Calculated properties

When YSc2GaC in P4/mmm is calculated with hybrid DFT (HSE06), the density of states within about 0.4 eV of the Fermi energy is 0.153 states/eV per atom, the G_Hill is 86.84 GPa, the Young's modulus E in the Hill approximation is 201.9 GPa, the single-crystal elastic constant C11 is 226.5 GPa, the single-crystal elastic constant C12 is 48.45 GPa and the single-crystal elastic constant C13 is 29.18 GPa. When Hf_Y in YCu2Al3 in P6/mmm (1 of 6 replaced) is calculated with PET-OMAD-S (machine-learned potential), the substitutional energy is 1.2 eV. When a neutral Al vacancy (next to 6 Al, 2 Rh and 4 W) in W2RhAl5 in P4/mmm (32-atom cell) is calculated with DFT (r2SCAN), the density of states within about 0.4 eV of the Fermi energy is 0.587 states/eV per atom. We ran DFT (PBEsol) on Pr2SOTe in F222 and found that its largest on-site spin moment is 1.914 Bohr magnetons and its energy of mixing ΔE_mix (reference states: Pr2O2Te and Pr2S2Te, both in space group I4/mmm) is 266.9 meV/atom. Measurements on undoped InSe (P63/mmc) find a band gap of 1.34 eV (single crystal, 17 K, optical absorption edge). We ran DFT (PBEsol) on Mo_In in β-InSe (1 of 16 replaced) and found that its calculated maximum bandgap in the neighbourhood of the Fermi energy is 0.208 eV and its calculated HOMO-LUMO energy gap ΔE_HL is 0.000 eV. We ran DFT (r2SCAN) on a neutral Au vacancy (site 4 of 7) in MnAu14Ge in Amm2 (32-atom cell) (remark: doubtful) and found that its net spin magnetization integrated over the cell is 8.588 Bohr magnetons. When ZrAu in P4/mmm is calculated with DFT (r2SCAN), the density of states within about 0.4 eV of the Fermi energy is 0.956 states/eV per atom. When the (10-10) surface of Y3PdZn3Ge2 in P-62m (11.8 Å film) is calculated with r2SCAN+D3(BJ), the density of states within about 0.2 eV of the Fermi energy is 0.454 states/eV per atom. When the VWRu (100) surface in P4/nmm (4.5 Å thick film) is calculated with rev-vdW-DF2, the net magnetic moment μ is 0.1 μB/atom. We ran HSE12 on Sr_Ba (site 1 of 2) in Ba3Hf2InO9 in P-3m1 (1 of 6 replaced) and found that its density of states within about 0.4 eV of the Fermi energy is 0.570 states/eV per atom. When the RhNi3 (111) surface in Pm-3m (8.2 Å thick film) is calculated with vdW-DF-cx, the net magnetic moment μ is 0.7 μB/atom. We ran DFT (r2SCAN) on Ge_Bi in K2Ca2SbBi in P4mm (1 of 4 replaced) and found that its calculated maximum bandgap in the neighbourhood of the Fermi energy is 0.889 eV and its calculated HOMO-LUMO energy gap ΔE_HL is 0.259 eV.